Calculated properties

| Formula | Space group | Case | Functional | Remark | Result | experiment |
|---|---|---|---|---|---|---|
| Fe12CN2(010) slab | No. 15 | - | DFT (r2SCAN) | - | work function 3.85 eV | - |
| CoNi8Ga3 | C2/m | - | DFT (r2SCAN) | - | formation energy -0.24 eV/atom | - |
| RbSiF5 | No. 14 | - | r²SCAN+rVV10 | - | bulk modulus 30 GPa | - |
| ordered Mg0.8Zn0.2O | No. 12 | - | hybrid DFT (HSE06) | - | calculated band gap 5.44 eV | - |
| Ti7WRu6 | R-3 | (10-10) surface | DFT (r2SCAN) | - | surface energy 2.94 J/m2 | - |
| CsHgCl3 | P32 | S on Cl's site | r²SCAN+rVV10, against HSE06's band edges | - | defect's deepest level, from the nearer band edge 1.09 eV; defect's donor level, below the conduction-band bottom 1.09 eV; dopant acceptor level above the valence-band top 1.09 eV | - |
| CaCdFeGaO5 | P212121 | - | hybrid DFT (HSE06) | - | calculated band gap 2.78 eV | - |
| Ni2Sc2O7 | No. 227 | - | r²SCAN+U | - | bulk modulus 232 GPa | - |
| Li2Mg2Hg3Al2S9 | Cm | - | r²SCAN+rVV10 | - | density 4.21 g/cm³; energy above competing phases 45 meV/atom; cohesive energy 3.53 eV/atom | - |
| RbGeB3O7 | Pna21 | neutral Ge vacancy | DFT (r2SCAN) | - | change of the net moment by a vacancy 0.00 μB | - |
| NiCuAl2 | No. 225 | H_{i} defect | DFT (r2SCAN) | - | binding energy of one added H atom -1.02 eV; volume that one added H atom takes up 3.5 Å³; change of the cell's net moment with one H atom added 0.00 μB | - |
| VAsO4 | No. 2 | - | DFT (r2SCAN) | - | density 3.08 g/cm³; cohesive energy 5.11 eV/atom | - |
| CdAl2Te4 | Pmn21 | - | hybrid DFT (HSE06) | - | calculated band gap 2.12 eV | - |
| Ra2Ba2O(O2)3(20-1) slab | No. 10 | - | band alignment in G0W0 (on r²SCAN's bands) | - | ionisation energy by G0W0 at the most stable face 5.31 eV; electron affinity by G0W0 0.99 eV | - |
| V-phase Sc2AlSi2(210) slab | - | - | DFT (r2SCAN) | - | surface energy 1.43 J/m2 | - |
| HfNi12In2Ga13 | No. 119 | - | r²SCAN+rVV10 | - | magnetic moment 0.00 μB/atom | - |
| Pb12Ti11RuO35F | No. 42 | - | hybrid DFT (HSE06) | - | calculated band gap 2.05 eV | - |
| ZrSb2(211) slab | No. 140 | - | DFT-PBEsol | - | surface energy 1.15 J/m2 | - |
| Ca2In2As2Te | No. 194 | V_{Te}^{0} defect, Te-rich | r²SCAN+rVV10 | - | formation energy 4.23 eV | - |
| ZnGa2SiP4(102) slab | No. 121 | slab: large | the study of adsorption in HSE06 (starting from r²SCAN's structures) | - | adsorption energy of H by HSE06 -0.19 eV | - |
| NiC2O4 | No. 14 | - | r²SCAN+U | - | largest atomic moment 1.70 μB; magnetisation 0.00 T; lead of parallel spins over the best other order -18 meV per magnetic atom | - |
| CsCuThSe2S(011) slab | No. 63 | - | DFT (r2SCAN) | - | surface energy 0.45 J/m2 | - |
| Cs4CaH4S(130) slab | No. 87 | - | r²SCAN+rVV10 | perhaps lowered by a distortion | surface energy 0.27 J/m2 | - |
| ScZr2Ni2 | No. 148 | - | DFT (r2SCAN) | - | density 6.37 g/cm³; energy above competing phases 88 meV/atom; cohesive energy 5.25 eV/atom; states at Fermi level 1.08 per eV per atom | - |
| K2MgB4N4H20 | No. 88 | - | DFT (r2SCAN) | - | volume 9.8 Å³/atom | volume = 10.09 Å³/atom (298 K, diffraction) |
| BaSc2Hf4Se12 | No. 162 | - | r²SCAN+rVV10 | - | bulk modulus 36 GPa | - |
| Au8GeAs15(100) slab | No. 1 | slab: large | the study of adsorption in BEEF-vdW (on RPBE's structures) | - | spread of the adsorption energy of COOH over BEEF-vdW's ensemble 0.20 eV; spread of the adsorption energy of HCOO over BEEF-vdW's ensemble 0.24 eV; spread of the adsorption energy of COOH less that of HCOO over BEEF-vdW's ensemble 0.10 eV | - |
| La2ZrBe4 | R-3m | - | r²SCAN+rVV10 | - | formation energy -0.07 eV/atom | - |
| ZnCN2 | No. 122 | - | r²SCAN+rVV10 | - | volume 12.8 Å³/atom | volume = 13.16 Å³/atom (293 K, diffraction) |
| Mg7Mn5Fe5Ge6O32 | No. 2 | - | r²SCAN+U | - | bulk modulus 171 GPa | - |
| Pd5Pb | No. 12 | - | DFT (r2SCAN) | - | magnetic moment 0.00 μB/atom | - |
| Mg2Zn2Ti3O10 | C2/c | - | hybrid DFT (HSE06) | - | formation energy -2.73 eV/atom | - |